{"formula": "K₂NiP₂", "sg": "Cmcm, orthorhombic", "observed": "volume = 24.76 Å³/atom (diffraction)", "xc": "r²SCAN", "atomic volume [Å³/atom]": 24.4}
{"formula": "cesium orthoborate", "sg": "P6₃/mmc, hexagonal", "xc": "PBE", "density ρ [g/cm^3]": 4.30, "energy above the lowest-energy combination of other phases [meV/atom]": 24, "cohesive energy [eV/atom]": 4.36}
{"formula": "RbBiOF₂", "sg": "P4/nmm, tetragonal", "xc": "r²SCAN", "net spin moment [Bohr magnetons per atom]": 0.00}
{"formula": "tungsten oxide tetrafluoride", "sg": "P4/n, tetragonal", "case": "without spin polarization", "observed": "WOF4 (C2/m): volume = 14.86 Å³/atom (diffraction)", "xc": "r2SCAN+U+rVV10", "atomic volume [Å³/atom]": 13.2}
{"formula": "vanadium triiodide", "sg": "R3̄, rhombohedral", "xc": "r²SCAN", "atomic volume [Å³/atom]": 37.6}
{"formula": "NaTl4O2Br", "sg": "C2/c", "xc": "r2SCAN+rVV10", "E_form [eV/atom]": -0.89}
{"formula": "LiThIrSn", "sg": "F-43m", "xc": "r²SCAN", "density ρ [g/cm^3]": 11.37, "energy above the lowest-energy combination of other phases [meV/atom]": 88, "cohesive energy [eV/atom]": 5.20}
{"formula": "antimony selenoiodide", "sg": "R3̄m, rhombohedral", "observed": "SbSeI (Pnma): volume = 31.15 Å³/atom (diffraction)", "xc": "rev-vdW-DF2", "atomic volume [Å³/atom]": 32.7}